DFT results

When Sr2CuF6 (space group Cmce) is calculated with r²SCAN+U+rVV10 (remark: the magnetic order is undecided), the highest magnetic moment on any atom is 0.79 μB, the saturation magnetization is 0.09 T and the energy gain of the FM state over the most stable alternative spin configuration is 0.0 meV per magnetic atom.
We ran DFT (r2SCAN) on Ni2Rh3 (space group C2/m) and found that its highest magnetic moment on any atom is 0.95 μB, its saturation magnetization is 0.62 T, its spin polarization ratio at the Fermi energy (absolute value) is 12 % and its energy gain of the FM state over the most stable alternative spin configuration is 14 meV per magnetic atom.
When Ti3ZnO (space group Pm-3m) is calculated with DFT (r2SCAN), the highest magnetic moment on any atom is 0.38 μB, the saturation magnetization is 0.00 T, the spin polarization ratio at the Fermi energy (absolute value) is 0.00 % and the energy gain of the FM state over the most stable alternative spin configuration is -9 meV per magnetic atom.
When Lu24Cu7CoO48 (space group P-1) is calculated with r²SCAN+U (remark: the magnetic order is undecided), the highest magnetic moment on any atom is 1.79 μB, the saturation magnetization is 0.02 T and the energy gain of the FM state over the most stable alternative spin configuration is 0.0 meV per magnetic atom.
When TiCuAl (space group Amm2) is calculated with DFT (r2SCAN), the highest magnetic moment on any atom is 1.06 μB, the saturation magnetization is 0.35 T, the spin polarization ratio at the Fermi energy (absolute value) is 16 % and the energy gain of the FM state over the most stable alternative spin configuration is 20 meV per magnetic atom.
When MgMn2Ni9 (space group P4/mmm) is calculated with DFT (r2SCAN), the highest magnetic moment on any atom is 3.51 μB, the saturation magnetization is 1.02 T, the spin polarization ratio at the Fermi energy (absolute value) is 33 % and the energy gain of the FM state over the most stable alternative spin configuration is 8 meV per magnetic atom.
We ran r²SCAN+rVV10 on GdLuI6 (space group R3) (remark: the magnetic order is undecided) and found that its highest magnetic moment on any atom is 7.01 μB, its saturation magnetization is 0.24 T and its energy gain of the FM state over the most stable alternative spin configuration is 0.0 meV per magnetic atom.
We ran r²SCAN0 on CuMg15Si8O32 (space group C2/m) (remark: the magnetic order is undecided) and found that its highest magnetic moment on any atom is 0.81 μB and its saturation magnetization is 0.02 T.
When GdFeNi4 (P6/mmm) is measured, the saturation moment per atom is 0.542 μB. When GdFeNi4 (space group P-6m2) is calculated with DFT (r2SCAN), the highest magnetic moment on any atom is 7.14 μB, the saturation magnetization is 0.38 T, the spin polarization ratio at the Fermi energy (absolute value) is 56 % and the energy gain of the FM state over the most stable alternative spin configuration is -25 meV per magnetic atom.
We ran DFT (r2SCAN) on CoNiB (space group Fmmm) and found that its highest magnetic moment on any atom is 1.48 μB, its saturation magnetization is 0.00 T, its spin polarization ratio at the Fermi energy (absolute value) is 0.00 % and its energy gain of the FM state over the most stable alternative spin configuration is -44 meV per magnetic atom.
We ran DFT (r2SCAN) on CoIn12V3O28 (space group Imm2) (remark: the magnetic order is undecided) and found that its highest magnetic moment on any atom is 1.20 μB, its saturation magnetization is 0.04 T and its energy gain of the FM state over the most stable alternative spin configuration is 1 meV per magnetic atom.
Measurements on Ca2CoSi2O7 (P-421m) find an ordered moment of 3.1 μB (for Co, give or take 0.2, at 2 K, by neutron diffraction, on a single crystal). When melilite-type Ca2CoSi2O7 is calculated with hybrid DFT (HSE06), the highest magnetic moment on any atom is 2.51 μB, the saturation magnetization is 0.00 T and the energy gain of the FM state over the most stable alternative spin configuration is -3 meV per magnetic atom.
When LaFeB (space group P4/nmm) is calculated with DFT (r2SCAN), the highest magnetic moment on any atom is 1.84 μB, the saturation magnetization is 0.00 T, the spin polarization ratio at the Fermi energy (absolute value) is 0.00 % and the energy gain of the FM state over the most stable alternative spin configuration is -16 meV per magnetic atom.
When Ba8Co7O21 (space group Cc) is calculated with r²SCAN+U (remark: the magnetic order is undecided), the highest magnetic moment on any atom is 2.80 μB, the saturation magnetization is 0.00 T and the energy gain of the FM state over the most stable alternative spin configuration is -3 meV per magnetic atom.
When Nd3FeO6 (space group Cmc2_1) is calculated with r²SCAN+U (remark: 4f moments left out), the highest magnetic moment on any atom is 3.74 μB, the saturation magnetization is 0.39 T and the energy gain of the FM state over the most stable alternative spin configuration is 1 meV per magnetic atom.
We ran DFT (r2SCAN) on Ba7Ir6O19 (space group C2/m) and found that its highest magnetic moment on any atom is 0.28 μB, its saturation magnetization is 0.00 T and its energy gain of the FM state over the most stable alternative spin configuration is -7 meV per magnetic atom.
When YFe (space group Cmcm) is calculated with DFT (r2SCAN), the highest magnetic moment on any atom is 2.69 μB, the saturation magnetization is 0.00 T, the spin polarization ratio at the Fermi energy (absolute value) is 0.00 % and the energy gain of the FM state over the most stable alternative spin configuration is -66 meV per magnetic atom.
When MnFeP2 (space group Pmc2_1) is calculated with DFT (r2SCAN), the highest magnetic moment on any atom is 2.03 μB, the saturation magnetization is 0.00 T, the spin polarization ratio at the Fermi energy (absolute value) is 0.00 % and the energy gain of the FM state over the most stable alternative spin configuration is -63 meV per magnetic atom.
We ran r²SCAN+U on Ba15Cu8ScO24 (space group P1) (remark: the magnetic order is undecided) and found that its highest magnetic moment on any atom is 0.55 μB and its saturation magnetization is 0.01 T.
We ran DFT (r2SCAN) on CeCo3B2 (space group P6/mmm) and found that its highest magnetic moment on any atom is 0.73 μB, its saturation magnetization is 0.00 T, its spin polarization ratio at the Fermi energy (absolute value) is 40 % and its energy gain of the FM state over the most stable alternative spin configuration is -24 meV per magnetic atom.
When FeNi4 (fcc, Fm-3m) is measured, the saturation magnetisation is 1.01 T (290 K). When FeNi4 (space group I4/m) is calculated with DFT (r2SCAN), the highest magnetic moment on any atom is 3.09 μB, the saturation magnetization is 1.26 T, the spin polarization ratio at the Fermi energy (absolute value) is 72 % and the energy gain of the FM state over the most stable alternative spin configuration is 70 meV per magnetic atom.
We ran DFT (r2SCAN) on V5Si (space group Cmmm) (remark: the magnetic order is undecided) and found that its highest magnetic moment on any atom is 0.51 μB, its saturation magnetization is 0.00 T, its spin polarization ratio at the Fermi energy (absolute value) is 0.00 % and its energy gain of the FM state over the most stable alternative spin configuration is -2 meV per magnetic atom.
We ran DFT (r2SCAN) on BaLa2MnO5 (space group P4/mbm) and found that its highest magnetic moment on any atom is 2.51 μB and its saturation magnetization is 0.25 T.
We ran r²SCANh on Rb2NiO2 (space group I4/mmm) and found that its highest magnetic moment on any atom is 1.36 μB, its saturation magnetization is 0.00 T and its energy gain of the FM state over the most stable alternative spin configuration is -4 meV per magnetic atom.